Formula	Symmetry	Case	Functional	Result	observed
GaB5N3As3	P3m1	under an applied pressure of 4.5 GPa	GFN1-xTB (tight binding)	mean atomic volume 11 A^3/atom	-
Pt2Si	I4/mmm	+3.6% uniaxial strain along [100]	CHGNet 0.3.0 (machine-learned potential)	mean atomic volume 16 A^3/atom	unstrained Pt2Si (I4/mmm): volume = 15.49 Å³/atom (diffraction)
BaMnSb2	I4/mmm	+1% biaxial strain in the (001) plane, other dimensions held	PET-OMat-S (machine-learned potential)	strain energy per atom 1.273 meV atom⁻¹; average of the two in-plane principal stresses (tension taken as positive) 0.640 GPa	-
GeBi4Te7	P-3m1	-	GW (G0W0 from PBE)	computed direct gap Eg,dir 0.616 eV	band gap = 0.22 eV (0 K)